| crystal | symmetry | case | theory | remark | result | experimental value |
|---|---|---|---|---|---|---|
| trigonal RuIr2Co2(10-10) slab | P-3m1 | 9.2-Å-thick slab | DFT-PBEsol | - | WF 4.9 eV | - |
| orthorhombic Li9BiSb2(001) slab | Immm | 6.9-Å-thick slab | WC | - | ionization potential 3.9 eV | - |
| tetragonal W5Mo4(100) slab | I4/mmm | 14.1-Å-thick slab | DFT-HSE06 | - | WF 4.0 eV | - |
| orthorhombic tantalum pentoxide | Pbam | - | DFT-PBEsol | - | electron effective mass m* 0.69 m_0 | - |
| rhombohedral ScInTe2 | R3m | As_Te (site 1 of 2), substitution level 1/14 | SG4 | doubtful: it includes the strain energy of another functional's geometry | energy of substitution 0.6 eV | - |
| TiNb2Al9 | Fmmm | neutral Nb vacancy, 36-atom cell, from the pure elements | DFT-r2SCAN | - | defect formation enthalpy ΔHf 2.9 eV | - |
| Li5CuO4 | C2/m | - | DFT-r2SCAN | doubtful: two programs disagree under PBEsol | calculated E_gap 1.3 eV | - |
| SrMoO4 | I41/amd | - | MACE-MPA-0 (machine-learned potential) | - | volume 18 A^3/atom | SrMoO4 (I41/a): volume 14.71 Å³/atom (diffraction) |
| orthorhombic Ca2BN2F | Pnma | - | DFT-HSE06 | - | volume 14 A^3/atom | volume 13.91 Å³/atom (diffraction) |
| Zr2Si | I4/mmm | (100) surface, 5.8 Å film | DFT-HSE06 | - | calculated E_gap 0.0 eV | bulk Zr2Si (tetragonal, I4/mcm): band gap 0 eV (metallic, no gap) |
| monoclinic BaAuSbSe3(010) slab | P21/m | 4.1-Å-thick slab | DFT-HSE06 | - | calculated E_gap 1.0 eV | - |
| tetragonal ordered Na0.5Li0.5BeSb | P4mm | - | MGGAC | - | calculated E_gap 1.4 eV | - |